MnP-type CoP: theory against experiment

### Volume
| source | value | notes |
|---|---|---|
| LAK | 11.67 Å³/atom | calculated |
| GGA-PBE | 11.47 Å³/atom | calculated |
| SevenNet-0 (machine-learned potential) | 11.49 Å³/atom | calculated |
| PBE0 | 11.06 Å³/atom | calculated |
| PET-OMat-S (machine-learned potential) | 11.47 Å³/atom | calculated |
| HSE | 11.09 Å³/atom | calculated |
| revTPSS | 11.01 Å³/atom | calculated |
| r²SCAN | 11.3 Å³/atom | calculated |
| MACE-MPA-0 (machine-learned potential) | 11.32 Å³/atom | calculated |
| GGA-PBEsol | 11.06 Å³/atom | calculated |
| PBE+D3 | 11.07 Å³/atom | calculated |
| LDA | 10.87 Å³/atom | calculated |
| PET-OMAD-S (machine-learned potential) | 11.03 Å³/atom | calculated |
| RPBE | 11.69 Å³/atom | calculated |
| lab | 11.66 Å³/atom | diffraction |

### Formation energy
| source | value | notes |
|---|---|---|
| optB88-vdW | -0.55 eV/atom | calculated |
| HSE | -0.36 eV/atom | calculated |
| LAK | -0.243 eV/atom | calculated |
| r²SCAN | -0.505 eV/atom | calculated |
| GGA-PBEsol | -0.72 eV/atom | calculated |
| revPBE | -0.54 eV/atom | calculated |
| PBE0 | -0.36 eV/atom | calculated |
| LDA | -0.778 eV/atom | calculated |
| BLYP | -0.388 eV/atom | calculated |
| BEEF-vdW | -0.503 eV/atom | calculated |
| GGA-PBE | -0.6 eV/atom | calculated |
| PBE+D3 | -0.714 eV/atom | calculated |
| r²SCAN+D4 | -0.545 eV/atom | calculated |
| AM05 | -0.736 eV/atom | calculated |
| lab | -30 kcal/mol, or -0.65 eV/atom | formation enthalpy, orthorhombic, 298 K |
| lab | -35 kcal/mol, or -0.759 eV/atom | formation enthalpy, 298 K |
| lab | -125.5 kJ/mol, or -0.6504 eV/atom | formation enthalpy, MnP type, from red phosphorus |

### Density
| source | value | notes |
|---|---|---|
| GGA-PBEsol | 6.75 g/cm³ | calculated |
| r²SCAN+rVV10 | 6.65 g/cm³ | calculated |
| GGA-PBE | 6.51 g/cm³ | calculated |
| r²SCAN | 6.6 g/cm³ | calculated |
| lab | 6.402 g/cm³ | x-ray |
| lab | 6.24 g/cm³ | MnP type |